First-principles data

According to DFT (r2SCAN), Ag1 Ni4 Pd4 [I4/mmm] has a V/N of 13.3 Å^3/atom.
At the r²SCAN+rVV10 level, Mg3 P4 Y2 [P-6m2] shows a V/N of 21.0 Å^3/atom.
According to DFT (r2SCAN), Ca1 F2 O1 Pt1 [P-3m1] has a magnetization M of 0.00 μ_B/atom.
At the r²SCAN+U level, O5 Ru1 V2 [Pmn21] (remark: the magnetic order is undecided) shows a largest site-resolved magnetic moment of 1.23 Bohr magnetons, a net magnetization of 0.18 T, a modulus of the electron spin polarization P(EF) of 68 % and a min(E_non-FM) − EFM of -1 meV per magnetic atom.
At the r²SCAN+rVV10 level, a (10-12) slab of Co3 Mn1 Sc2 [P63/mmc] shows a workfunction of 3.55 eV.
According to DFT (r2SCAN), Ca3 O1 S4 Ti1 [P1] has a formation energy per atom of -2.40 eV/atom.
According to PBE0, lammerite (Cu3(AsO4)2) [P21/c] has a V/N of 11.5 Å^3/atom. When it is measured, the volume is 11.85 Å³/atom (diffraction).
According to r²SCAN+U+rVV10, by a search for non-collinear orders, Fe4 I6 S1 [C2] has a total magnetic moment allowing for noncollinear order of 0.00 μB per formula unit.
According to DFT (r2SCAN), Ba1 Te6 W1 Y2 [P21/m] has a crystallographic density Dx of 5.94 g/cm³, an energy relative to competing phases of 91 meV atom⁻¹, an E_coh of 4.43 eV/atom and a total density of states (TDOS) at EF of 0.24 per eV per atom.
At the r²SCAN+rVV10 level, Bi5 Ni2 Sc1 Y2 [P-4m2] shows a crystallographic density Dx of 9.34 g/cm³, an energy relative to competing phases of 34 meV atom⁻¹, an E_coh of 4.18 eV/atom and a total density of states (TDOS) at EF of 0.42 per eV per atom.
At the hybrid DFT (HSE06) level, Ni1 O6 Si1 Y2 [P21/c] shows a formation energy per atom of -3.03 eV/atom.
According to DFT (r2SCAN), Cu6 In1 [R-3m] has a V/N of 13.3 Å^3/atom.
At the DFT (r2SCAN) level, Ba2 Bi2 O1 Se4 [P21/m] shows a crystallographic density Dx of 6.14 g/cm³, an energy relative to competing phases of 52 meV atom⁻¹ and an E_coh of 3.87 eV/atom.
At the r²SCAN+rVV10 level, Se4 Sn1 Y2 [R-3m] shows a compression modulus of 34 GPa.
According to DFT (r2SCAN), Al2 Ge2 Mn3 Ti1 [P-4m2] has a crystallographic density Dx of 5.91 g/cm³, an E_coh of 3.92 eV/atom and a total density of states (TDOS) at EF of 0.511 per eV per atom.
At the r²SCAN+rVV10 level, Cu1 Pd2 Rb2 S4 [C2/m] shows an E(lowest collinear) − E(spin spiral) of 0.9 meV per magnetic atom, a spin-spiral twist rate q of 286 ° per nm, a spin-spiral period of 13 Å and a deviation from collinearity of the nearest mutually rotated spins in the spin spiral of 73 °.